Simulation summary

crystal  space group  case  method  remark  result  measured
La4CuMn3P3O4Te  Pmm2  -  r²SCAN  -  enthalpy of formation -2.19 eV/atom  -
K2MnO4  Pnma  -  r2SCAN+U  -  density 2.86 g/cm³; formation energy with respect to competing phases -6 meV atom⁻¹  density 2.8 g/cm³ (296 K)
hexagonal Mn3Sn(21-30)  P63/mmc  -  r²SCAN  -  surface energy 1.21 J/m2  -
CsCl-type RuGa  -  -  r²SCAN  -  enthalpy of formation -0.32 eV/atom  formation enthalpy -70.8 kJ/mol (powder, high-temperature direct synthesis calorimetry)
orthorhombic Zn3(AsO4)2  Cmce  -  r2SCAN+rVV10  -  magnetization M 0.00 Bohr magnetons per atom  -
Sr2Zn2SiN4  Pnma  -  r²SCAN  -  enthalpy of formation -0.82 eV/atom  -
orthorhombic Mg5CrAs4  Pmmn  -  r2SCAN+rVV10  -  maximum on-site magnetic moment 3.21 Bohr magnetons; saturation magnetic polarisation Js 0.00 T; Fermi-level spin polarization magnitude 0.00 %; energy of the lowest non-ferromagnetic order relative to the ferromagnetic state -7 meV per magnetic atom  -
Ti3Nb2Mn7  P-3m1  -  r²SCAN  -  shear modulus 81 GPa; modulus of elasticity 187 GPa  -
monoclinic GaMoO2  P21/m  -  r²SCAN  -  maximum on-site magnetic moment 0.51 Bohr magnetons; saturation magnetic polarisation Js 0.00 T; Fermi-level spin polarization magnitude 0.00 %; energy of the lowest non-ferromagnetic order relative to the ferromagnetic state -47 meV per magnetic atom  -
GaZr2MoN5  P1  -  r²SCAN  -  cell volume per atom 12.3 A^3/atom  -
cubic VMn(110)  Pm-3m  -  r²SCAN  -  vacuum work function 4.51 eV  -
hexagonal Y3SiN4F(0001)  P63mc  -  r²SCAN  may be polar  surface energy 1.45 J/m2  -
rhombohedral Cs2LiCu3F12  R-3m  -  HSE  -  maximum on-site magnetic moment 1.29 Bohr magnetons; saturation magnetic polarisation Js 0.00 T; energy of the lowest non-ferromagnetic order relative to the ferromagnetic state -59 meV per magnetic atom  -
Ba2IrO3N  Immm  -  r²SCAN  -  enthalpy of formation -1.74 eV/atom  -
monoclinic TaV2C2  C2/m  -  r²SCAN  -  cell volume per atom 11.1 A^3/atom  -
monoclinic Cu2CoSe3  Pc  -  r2SCAN+rVV10  -  enthalpy of formation -0.24 eV/atom  -
orthorhombic KYGe  Pnma  -  HSE  -  computed E_gap 1.46 eV  -
tetragonal Tl2CdSnTe4  I-42m  -  HSE06 with spin-orbit coupling  -  ΔEg (smallest vertical gap minus band gap, HSE06 with SOC) 0.08 eV; SOC-induced band gap narrowing (HSE06) 0.08 eV  -
ZnIn2SnO6  Ibca  -  r2SCAN+rVV10  -  cell volume per atom 12.3 A^3/atom  -
hexagonal TaCN3  P63/m  -  r2SCAN+rVV10  -  cell volume per atom 10.6 A^3/atom  -
orthorhombic HfSn3  Pmma  -  r²SCAN  -  density 8.59 g/cm³; formation energy with respect to competing phases 37 meV atom⁻¹; crystal binding energy relative to isolated atoms 4.20 eV/atom; N(EF) 0.31 per eV per atom  -
monoclinic Nb2SeS2  P21/c  -  optB88-vdW  -  cell volume per atom 19.0 A^3/atom  -
triclinic C24H20O2N8S16  P-1  -  HSE06+D3  -  computed smallest valence-to-conduction band separation at the same k-point 1.09 eV; density 1.71 g/cm³; formation energy with respect to competing phases 317 meV atom⁻¹  -
MgCr3Se4  Pm-3m  -  r²SCAN  -  shear modulus 46 GPa; modulus of elasticity 115 GPa  -
tetragonal TaNb4Ni4P4  I4/m  -  r²SCAN  -  shear modulus 122 GPa; modulus of elasticity 310 GPa  -
CoNi2P  I-4  -  GGA-PBEsol  -  enthalpy of formation -0.50 eV/atom  -
trigonal PtO2  P-31m  -  r²SCAN  -  computed E_gap 0.33 eV  PtO2 (P-3m1): band gap 1.3 eV (film, optical)
rhombohedral Ni4Sb3Te2  R-3m  -  r²SCAN  -  density 7.90 g/cm³; formation energy with respect to competing phases 82 meV atom⁻¹; crystal binding energy relative to isolated atoms 3.60 eV/atom; N(EF) 0.47 per eV per atom  -
monoclinic Au5Se2  P21/m  without spin polarization  r2SCAN+rVV10  -  enthalpy of formation 0.02 eV/atom  -
monoclinic Ba2La2NiAs4  P21/c  -  r²SCAN  the magnetic order is undecided  magnetization M 0.03 Bohr magnetons per atom  -
Ga8Si  P2/c  -  r²SCAN  -  enthalpy of formation 0.02 eV/atom  -
CuNiFeS4  Imma  -  r2SCAN+rVV10  -  maximum on-site magnetic moment 3.02 Bohr magnetons; saturation magnetic polarisation Js 0.15 T; Fermi-level spin polarization magnitude 16 %; energy of the lowest non-ferromagnetic order relative to the ferromagnetic state 75.8 meV per magnetic atom  -